First-principles data

PBEsol run on Li2 S1 (space group Fm-3m), external pressure of 4 GPa finished: calculated lowest direct band-gap energy E_dir = 4.512 eV
HSE06 run on Al1 Ga1 N5 Sc3 (space group Imm2), +2.25% (010) biaxial strain, out-of-plane dimension fixed finished: calculated lowest direct band-gap energy E_dir = 2.190 eV
GW (G0W0@PBE) run on rock salt CsBr, external pressure of 1 GPa finished: calculated lowest direct band-gap energy E_dir = 7.028 eV [experiment: CsBr (Pm-3m) at ambient pressure: band gap = 7.3 eV]
PBE0 run on Cd1 O6 Zn5 (space group P3m1) finished: calculated lowest direct band-gap energy E_dir = 2.350 eV
vdW-DF run on CdZn4O5 (space group Cm), +1.6% biaxial strain in the (001) plane finished: calculated lowest direct band-gap energy E_dir = 0.684 eV
HSE06 run on Ge5 Si6 Sn1 (space group Cm) finished: calculated lowest direct band-gap energy E_dir = 0.910 eV
HSE03 run on Al1 Cu2 In1 O4 (space group P-3m1), +0.8% isotropic strain within the (0001) plane finished: calculated lowest direct band-gap energy E_dir = 3.067 eV
r2SCAN run on cubic perovskite SrTiO3, +0.75% isotropic strain within the (111) plane finished: calculated lowest direct band-gap energy E_dir = 2.583 eV [experiment: unstrained SrTiO3 (cubic perovskite, Pm-3m): smallest direct gap = 3.75 eV (Γ-Γ)]
HSE06@PBE run on ordered Hf0.5Zr0.5O2 (space group I41/a) finished: calculated lowest direct band-gap energy E_dir = 6.305 eV
PBEsol run on Al1 Ga1 In1 N3 (space group Cc), uniaxial strain ∥ [010]: +0.8% finished: calculated lowest direct band-gap energy E_dir = 1.472 eV
HSE06@PBE run on SnBiSbTe4, sheet finished: calculated lowest direct band-gap energy E_dir = 1.032 eV
PBE+D3 run on Al1 Ga1 In2 N4 (space group Cm), +1% isotropic strain within the (100) plane finished: calculated lowest direct band-gap energy E_dir = 0.784 eV